Calculated properties

## rhombohedral ScSbNi2O6 (R3, #146), under biaxial strain of -0.5% in the (11-20) plane
HSE results
remark: not the ground state
computed electronic band gap: 4.25 eV

## tetragonal KAg2SbSe4 (I-42m, #121), under biaxial strain of +0.5% in the (100) plane
HSE results
computed electronic band gap: 1.12 eV

## monoclinic Rb4IrO4 (C2/m, #12)
r2SCANh results
computed electronic band gap: 1.95 eV

## cubic Ag3VTe4 (P-43m, #215), under biaxial strain of +2% in the (110) plane
HISS results
remark: doubtful: the k-points may have missed a band edge, or a crossing of bands
computed electronic band gap: 1.50 eV

## orthorhombic TaVGa (Imma, #74)
HSE12s results
computed electronic band gap: 0.00 eV

## tetragonal Pd5Sn7 (I4mm, #107), uniaxially strained by -3% along [100]
HSE results
computed electronic band gap: 0.00 eV

## wurtzite CdS (P63mc), -1% uniaxial strain along [1-100]
PBEsol0 results
computed electronic band gap: 2.44 eV
experiment: unstrained CdS (P63mc): band gap = 2.58 eV (at 1.3 K)

## rhombohedral LaAuO2 (R-3m, #166), under 12 GPa
GGA-PBEsol results
computed electronic band gap: 2.30 eV

## tetragonal CuAgHgSnS4 (I-4, #82)
PBEsol+D3(BJ) results
computed electronic band gap: 0.00 eV

## hexagonal Al5C3N (P63mc, #186), under biaxial strain of +2% in the (0001) plane
AK13 results
computed electronic band gap: 1.39 eV
experiment: unstrained Al5C3N (alloy, P63/mmc): band gap = 2.2 eV

## rhombohedral VSn2S3Se3 (R3, #146)
r²SCAN results
computed electronic band gap: 0.00 eV

## cubic Sr2RuH6 (Fm-3m, #225), under biaxial strain of +2% in the (001) plane
HSE results
computed electronic band gap: 3.62 eV

## cubic LiCa4B3N6 (Im-3m, #229)
r²SCAN results
computed electronic band gap: 2.71 eV

## tetragonal HfTiSi2O8 (I-4m2, #119)
DD-PBE0 results
computed electronic band gap: 4.55 eV

## tetragonal Ba4Ge3O10 (I4/mmm, #139), under uniaxial strain of +1.5% in the [110] direction, other dimensions fixed
LC-ωPBE results
computed electronic band gap: 7.43 eV

## triclinic ScO2 (P-1, #2), uniaxially strained by +1% along [001]
HSE03 results
computed electronic band gap: 0.00 eV

## monoclinic InGaAsSb (P21/m, #11)
r²SCAN results
computed electronic band gap: 0.00 eV

## tetragonal Zr4MoAl3 (I4/mmm, #139)
HSE results
computed electronic band gap: 0.00 eV

## RhCu2In (P4/mmm), -1.2% uniaxial strain along [001]
LDA results
computed electronic band gap: 0.00 eV

## monoclinic LaYSbBi (Cm, #8)
TM results
computed electronic band gap: 0.00 eV

## rhombohedral YInSe2 (R3m, #160)
DSH+SOC results
computed electronic band gap: 1.21 eV

## orthorhombic CuAgIn4Sn4 (Amm2, #38)
vdW-DF results
computed electronic band gap: 0.00 eV

## TiIrP (F-43m), at 2 GPa
HISS results
computed electronic band gap: 2.20 eV

## rhombohedral MgCdZn3Se5 (R3m, #160)
SG4 results
computed electronic band gap: 1.06 eV

## orthorhombic MgPb2Sn2Se5 (Imm2, #44)
TM results
remark: doubtful: the gap is so narrow that the bands may be crossed or inverted
computed electronic band gap: 0.02 eV

## tetragonal BaPt2Au4 (I4/mmm, #139)
HSE03 results
computed electronic band gap: 0.00 eV

## orthorhombic AlScIn2N4 (Cmmm, #65)
HSE results
computed electronic band gap: 2.22 eV

## NaCd2GaSe3S (Cm)
rVV10 results
computed electronic band gap: 1.01 eV

## tetragonal K2TeO4 (I4/mmm, #139)
LDA results
computed electronic band gap: 1.24 eV

## monoclinic Mg3SSeTe (Cm, #8)
HISS+SOC results
computed electronic band gap: 3.22 eV

## Sc2InAlN4 (Pm), +0.5% biaxial strain in the (010) plane
evGW@r2SCAN results
computed electronic band gap: 3.09 eV

## AgCdInS3 (Cm)
HISS+SOC results
computed electronic band gap: 1.80 eV